HfSiO4 (space group I41/amd), +2% biaxial strain in the (100) plane; r2SCAN (remark: without LO-TO splitting); highest Γ-point phonon frequency 986 1/cm; vs experiment: unstrained HfSiO4 (I41/amd): highest zone-centre phonon 1018 cm⁻¹ (Raman spectroscopy)
Na3TeO3F3 (space group R3), at 3 GPa; RS-DDH; theoretical electronic band gap 7.05 eV
ordered Mg0.5Zn0.5Se (space group #160), under biaxial strain of -3.6% in the (0001) plane; PBEsol; strain energy per atom 22.11 meV/atom; average in-plane stress (tensile positive) -4.019 GPa
ZnTe (zinc telluride), sheared by +6.75% between the [001] and [110] axes; PBEsol; strain energy per atom 12.81 meV/atom; τ 2.179 GPa
AuPt2Sn (space group #123); PET-OMat-S (machine-learned potential) (remark: without LO-TO splitting); highest Γ-point phonon frequency 146 1/cm
Mo2BP (space group #194); OFR2; average volume per atom 12.8 Å^3/atom
CuAlTe2 (copper aluminum ditelluride) (space group #122), under biaxial strain of -1.5% in the (100) plane; r2SCAN0; theoretical Eg^dir 3.066 eV; strain energy per atom 3.187 meV/atom; average in-plane stress (tensile positive) -1.210 GPa; vs experiment: unstrained CuAlTe2 (I-42d): band gap 2.06 eV (approximate)
Zn5S2SeTe2 (space group Cm), +1% biaxial strain in the (001) plane; HSE06 (remark: without LO-TO splitting); highest Γ-point phonon frequency 302 1/cm
Cu3CeBi2 (space group #164); PET-OMat-S (machine-learned potential); lowest q = 0 optical phonon frequency ν_opt (minus sign if imaginary) 28.80 1/cm
PtPd2Li (space group #123); r2SCAN-L; average volume per atom 14.5 Å^3/atom
Cs3F2Br (space group #164), with the lattice vectors of Cs3F2Cl; PBEsol (remark: without LO-TO splitting); highest Γ-point phonon frequency 205 1/cm
Bi2VSbO8 (space group I-4), at 5 GPa; r2SCAN; average volume per atom 12.8 Å^3/atom